{"compound": "IrB2", "space_group": "Pmmn", "method": "TM", "formation enthalpy [eV atom⁻¹]": -0.1}
{"compound": "Cd4SnSb", "space_group": "P4/mmm", "system": "using the Mg4SnSb cell parameters", "method": "HISS+SOC", "electronic density of states near the Fermi level (within about 0.2 eV) [states/eV per atom]": 0.334}
{"compound": "Fr2Rb6Te3Se", "space_group": "Fmm2", "method": "r2SCAN", "formation enthalpy [eV atom⁻¹]": -1.2}
{"compound": "LiScTe2", "space_group": "P-3m1", "method": "HSE06", "calculated smallest valence-to-conduction band gap at the same k-point [eV]": 2.077, "hole effective mass (harmonic mean over directions) [m_e]": 0.282, "shear modulus (VRH average) [GPa]": 25.65, "Young's modulus (Voigt–Reuss–Hill average) [GPa]": 62.62, "elastic modulus C11 [GPa]": 82.34, "elastic modulus C12 [GPa]": 25.59}
{"compound": "HgAlSBr", "space_group": "Cm", "system": "using the HgAlSeBr cell parameters", "method": "PBEsol", "nearest-neighbor distance averaged over all atoms [Å]": 2.618, "mean S-site bond distance (CN = 3) [Å]": 2.360}
{"compound": "SrCuGa", "space_group": "P4/nmm", "method": "MACE-MPA-0 (machine-learned potential)", "lowest optical-branch frequency at the BZ center (negative for an imaginary mode) [cm^-1]": 21.11}
{"compound": "BiSBr", "space_group": "P21/m", "system": "+0.8% biaxial strain in the (100) plane", "method": "HSE06+D3", "calculated band gap [eV]": 2.2, "experimental value": "unstrained BiSBr (Pnma): band gap = 1.95 eV (experimental value quoted from Springer Materials)"}
{"compound": "Ag2Cu5", "space_group": "I4/mmm", "method": "PBEsol", "remark": "without LO-TO splitting", "highest Γ-point phonon frequency [cm^-1]": 247}
{"compound": "Cu2ZnSiO4", "space_group": "C2/m", "method": "PBE0", "calculated smallest valence-to-conduction band gap at the same k-point [eV]": 3.815, "shear modulus (VRH average) [GPa]": 61.83, "Young's modulus (Voigt–Reuss–Hill average) [GPa]": 164.8, "Voigt-Reuss-Hill Poisson ratio ν_VRH": 0.333, "v_L (polycrystal) [km/s]": 6.598, "polycrystalline transverse sound velocity [km/s]": 3.302}
{"compound": "InAl3P2Sb2", "space_group": "Cm", "method": "LDA", "mean atomic volume [Å^3/atom]": 25}
{"compound": "La2Pd2PBiO2", "space_group": "P4mm", "method": "r2SCAN", "lowest optical-branch frequency at the BZ center (negative for an imaginary mode) [cm^-1]": 44.12}
{"compound": "BAl3N2As2", "space_group": "Cm", "method": "rVV10", "electronic density of states near the Fermi level (within about 0.2 eV) [states/eV per atom]": 0.042}
{"compound": "LiPbSeI", "space_group": "R3m", "method": "HSE06", "calculated smallest valence-to-conduction band gap at the same k-point [eV]": 2.475}
{"compound": "MoCo", "space_group": "P4/mmm", "method": "r2SCAN", "lowest optical-branch frequency at the BZ center (negative for an imaginary mode) [cm^-1]": 178.3}
{"compound": "HfTi3Ga4Sb4", "space_group": "I4mm", "method": "PBEsol", "v_L (polycrystal) [km/s]": 4.613, "polycrystalline transverse sound velocity [km/s]": 2.539, "Debye temperature from elastic constants [K]": 314.6}
{"compound": "ScAgSe2", "space_group": "R3m", "system": "+3% uniaxial strain along [0001]", "method": "r²SCAN+D3(BJ)-ATM", "one-third of the trace of the high-frequency dielectric tensor": 8.431, "orientationally averaged refractive index in the long-wavelength limit": 2.904}